First-principles data

BEEF-vdW predicts that cotunnite-type CdF2 (+1% biaxial strain in the (010) plane) has a theoretical smallest valence-to-conduction band gap at the same k-point of 3.160 eV. In experiments on unstrained CdF2 (Fm-3m), the smallest direct gap is 8.7 eV.

PBEsol0 gives SnGe5SeTe5 (Cm) a theoretical smallest valence-to-conduction band gap at the same k-point of 1.340 eV.

r²SCAN gives cesium rubidium tin fluoride (CsRbSnF6) (P312) a theoretical smallest valence-to-conduction band gap at the same k-point of 6.341 eV.

B3PW91 predicts that C22H12S2 (P2_1) (+4.5% shear strain between [010] and [100]) (remark: doubtful: the cells may differ in a second way, such as a distortion that only some of them made, so their differences needn't come from the stated change) has a theoretical smallest valence-to-conduction band gap at the same k-point of 2.451 eV.

HSE06+D3(BJ) gives Zn2Sc2S2Se3 (P-3m1) (on the lattice of Zn2Al2S2Se3) a theoretical smallest valence-to-conduction band gap at the same k-point of 1.423 eV.

HSE gives BaYNaSe3 (Cmcm) (on the lattice of BaYAgSe3) a theoretical smallest valence-to-conduction band gap at the same k-point of 2.548 eV.

HSE12s predicts that potassium gold sulfide (K3AuS2) (R32) has a theoretical smallest valence-to-conduction band gap at the same k-point of 2.642 eV and a direction-averaged hole mass mh (harmonic mean) of 2.223 m_0.

rev-vdW-DF2 gives strontium palladium chloride (SrPdCl6) (R-3m) a theoretical smallest valence-to-conduction band gap at the same k-point of 0.620 eV.